DFT results

Compound & System & Theory & Volume per atom [Å^3/atom] & expt. \\
\hline
ilmenite-type manganese metagermanate & +1% [0001] uniaxial strain & DFT (PBEsol) & 10.5 & unstrained MnGeO3 (Pbca): volume 12.07 Å³/atom (diffraction) \\